First-principles data

KSc(SO4)2 in P-3m1 by r2SCAN -> main component Vzz of the EFG tensor at K 0.116 ×10²¹ V/m², K quadrupolar asymmetry parameter ηQ 0.00, absolute value of the nuclear quadrupole coupling constant of potassium 0.169 MHz, highest K NQR frequency 0.084 MHz, main component Vzz of the EFG tensor at Sc -0.035 ×10²¹ V/m², Sc quadrupolar asymmetry parameter ηQ 0.00
Sm2SiO4Te in P21/c by r2SCAN (remark: 4f levels left out) -> distance to the convex hull 7 meV per atom, mass density 6.45 g/cm3, ΔEf with SOC -3.162 eV/atom [expt.: Sm2SiO4Te (monoclinic): density = 6.5 g/cm³ (single crystal, 153 K, calculated from X-ray cell)]
Th2Hg in I4/mcm by r2SCAN -> volume-normalized absorption cross section of a small nanosphere in water (400–700 nm) 14 μm²/μm³, volume-normalized absorption cross section of a small nanosphere in water (700–1350 nm) 2.9 μm²/μm³
Tl2CeSb2S6 in C2/m by r²SCAN+rVV10 -> DOS effective mass md* of the conduction band 33 m0, CB effective density of states at room temperature 4.7e+21 cm⁻³, gap to the next-higher conduction band 0.09 eV, hole eff. mass 1.1 m0, effective hole mass for density of states calculations 3.4 m0, 300 K effective density of valence-band states NV 1.6e+20 cm⁻³
ScCoRuP2 in I-4m2 by r2SCAN -> imaginary part of the interband dielectric function at 3 eV 12, imaginary part of the interband dielectric function at 5 eV 8.8
LiCu2PdCl6 in P1 by r²SCAN shifted to the HSE06 gap -> long-wavelength refractive index 2.97, clamped-ion dielectric permittivity ε(∞) 8.85, real refractive index (589 nm) 2.38, double refraction at long wavelengths 1.461, refractive-index anisotropy at 589 nm 1.306, optical absorption edge at 1 μm⁻¹ (direct transitions only) 0.75 eV
Ba3CeV2O9 in C2 by r²SCAN+U -> cell volume per atom 14.1 Å3/atom
BaSc2Bi2 in I4/mmm by r²SCAN+rVV10 -> saturation magnetisation μ_0M_s 0.14 T, spin polarization ratio at the Fermi level 59 %
K4VP2S9 in Pna21 by r²SCAN+rVV10 -> distance to the convex hull 0.0 meV per atom, atomisation energy per atom 3.79 eV/atom, mass density 2.25 g/cm3
Sr6Bi2PSe in P21/c by r²SCAN+rVV10 -> ⟨V_Bader⟩(Sr) 23.7 Å3, ⟨V_Bader⟩(Bi) 69.1 Å3, ⟨V_Bader⟩(P) 44.8 Å3, ⟨V_Bader⟩(Se) 44.1 Å3
Heusler Rh2MnSi by r2SCAN -> ΔEf -0.74 eV/atom
MnCoRhSb in F-43m by r2SCAN -> manganese 3d occupation number per atom 5.6, manganese 3d band centre (filled states only, Fermi level at zero) -3.11 eV, cobalt 3d occupation number per atom 7.9, cobalt 3d band centre (filled states only, Fermi level at zero) -2.55 eV, rhodium 4d occupation number per atom 8.6, rhodium 4d band centre (filled states only, Fermi level at zero) -3.31 eV
Y2Au4Zn5 in Fmmm by r2SCAN -> DOS at the Fermi level (SOC included) 0.25 per eV per atom
Ba2YSe3 in C2/m by r²SCAN+rVV10 -> partial DOS of Ba 5d states at EF per eV and Ba atom 0.50, partial DOS of Y 4d states at EF per eV and Y atom 0.68, partial DOS of Se 4p states at EF per eV and Se atom 0.043
YCuAsO in P4/nmm by r2SCAN -> density of states at the Fermi level 0.45 per eV per atom
C13H15N3O2S in P-1 by r²SCAN+rVV10 -> mean Bader charge on carbon atoms 0.18 e, mean Bader charge on hydrogen atoms 0.09 e, mean Bader charge on oxygen atoms -1.39 e, mean Bader charge on nitrogen atoms -1.35 e, mean Bader charge on sulfur atoms 3.17 e
BaLaCuSe3 in Pnma by HSE06 -> computed bandgap 1.66 eV
MnRhAs in P4/nmm by r2SCAN -> highest spin moment in any atom-centred sphere 2.93 μB [expt.: MnRhAs (hexagonal Fe2P-type, P-62m): ordered moment = 3.55 μB (for Mn, 6 K, neutron diffraction)]
BaSrMn2O5 in P4/mmm by r²SCAN+U -> shortest Mn–O bond length 1.95 Å, shortest Sr–O bond length 2.57 Å, shortest Ba–O bond length 2.73 Å
V12CrAl3 in Pmmm by r2SCAN -> magnetic moment per atom 0.26 Bohr magnetons per atom
Rb2MgPu3O12 in R-3m by r2SCAN -> magnetic moment per atom 0.00 Bohr magnetons per atom
Pd2InSb in P21/c by r2SCAN -> cell volume per atom 19.6 Å3/atom
FrCaI3 in P63/mmc by r²SCAN+rVV10 -> conduction-band effective mass 0.75 m0
lithium hexafluoroaurate (LiAuF6) in R-3 by r2SCAN -> energy spacing of the two uppermost valence bands 0.13 eV
K4ZrS4 in P-1 by r²SCAN+rVV10 shifted to the HSE06 gap -> long-wavelength refractive index 1.89, clamped-ion dielectric permittivity ε(∞) 3.57, real refractive index (589 nm) 1.96, double refraction at long wavelengths 0.036, refractive-index anisotropy at 589 nm 0.043, Abbe's number 16
Ag2MnAsS4 in I-4 by HSE06 -> computed bandgap 0.23 eV
RaFe2Se3 in Pm by r²SCAN+rVV10 -> iron 3d occupation number per atom 6.5, DOS-weighted average of E − E_VBM over occupied Fe 3d states -2.98 eV, selenium 4p occupation number per atom 5.0, DOS-weighted average of E − E_VBM over occupied Se 4p states -2.92 eV
C26H24N6O8 in P-1 by r²SCAN+rVV10 -> conduction-band effective mass 5.30 m0
K2LaPuO6 in Fm-3m by r²SCAN shifted to the HSE06 gap -> optical absorption edge at 10 μm⁻¹ (direct transitions only) 3.55 eV, direct absorption coefficient at 589 nm 0.00 per μm, ideal solar cell efficiency for a 0.5 μm thick absorber with direct absorption only 1.5 %
Mg14GaAl in P-6m2 by r2SCAN -> gallium 4s occupation number per atom 1.8, gallium 4s band centre (filled states only, Fermi level at zero) -6.06 eV, gallium 4p occupation number per atom 3.5, gallium 4p band centre (filled states only, Fermi level at zero) -2.65 eV, aluminum 3p occupation number per atom 3.5, aluminum 3p band centre (filled states only, Fermi level at zero) -2.68 eV
Ag3F4 in I4/mmm by r2SCAN -> magnetic moment per atom 0.14 Bohr magnetons per atom
TiTaMn2Ir2Al2 in P-4m2 by r2SCAN -> mass density 11.7 g/cm3